First-principles data

When L12 VPt₃ (biaxially strained by -1% in the (111) plane) is calculated with MEAM (force field), the volume per atom is 14.3 Å³ per atom. As measured, unstrained VPt3 (Pm-3m) has a volume of 14.49 Å³/atom (diffraction).
We ran GGA-PBE on Ni4GeSi (space group C2/m) (on the lattice of Pt4GeSi) and found that its near-Fermi-level density of states (DOS, window half-width ≈ 0.2 eV) is 0.608 states/eV per atom.
We ran GFN1-xTB (tight binding) on 3R-MoS₂ (P = 1.5 GPa) (remark: doubtful: it relaxed to a cell whose proportions differ from the given one's by over 8%) and found that its volume per atom is 17.3 Å³ per atom. As measured, MoS2 (R3m) at ambient pressure has a volume of 17.73 Å³/atom (diffraction).
When ScIn₂GaO₆ (space group R3) ((0001)-plane biaxial strain: -3.6%, cell clamped out of plane) is calculated with GGA-PBE, the total energy per atom referenced to zero strain is 45.24 meV/atom and the mean in-plane stress σ_∥ (positive = tensile) is -18.05 GPa.
When TiV₃O₈ (space group C2/m) is calculated with GGA-PBEsol (remark: without LO-TO splitting), the ω_max(Γ) is 713 cm⁻¹.
When Ru₃WO₈ (space group R3̄) (biaxially strained by +2.4% in the (0001) plane) is calculated with GGA-PBEsol, the out-of-plane strain ε_⊥ for the (0001) orientation is -2.517 %.
When BaCaPd₄P₄ (space group I4/mmm) is calculated with PET-OMAD-S (machine-learned potential), the elastic stiffness coefficient c44 is 36.23 GPa, the polycrystalline Poisson's ratio ν (Hill average) is 0.315, the aggregate compressional wave velocity V_P is 4.940 km/s, the S-wave velocity of the polycrystalline material is 2.566 km/s and the Debye temperature from elastic constants is 328.8 K.
When SnSiO₄ (space group P6₃mc) is calculated with SevenNet-l3i5 (machine-learned potential), the formation enthalpy is -1.98 eV/atom.
When TiTe2 (space group Pa-3) is calculated with MACE-MPA-0 (machine-learned potential), the volume per atom is 27.0 Å³ per atom. As measured, TiTe2 (P-3m1) has a volume of 26.76 Å³/atom (diffraction).
When BaHfGe2Cl (space group Cc) (+2.4% uniaxial strain along [100]) is calculated with GGA-PBEsol, the volume per atom is 26.1 Å³ per atom.
We ran GGA-PBEsol on Ti3VO8 (space group P-4m2) (at 2.5 GPa) and found that its magnetic moment per atom is 0.08 μB per atom.
When In₂PBi (space group P3m1) is calculated with GGA-PBE, the formation enthalpy is -0.03 eV/atom.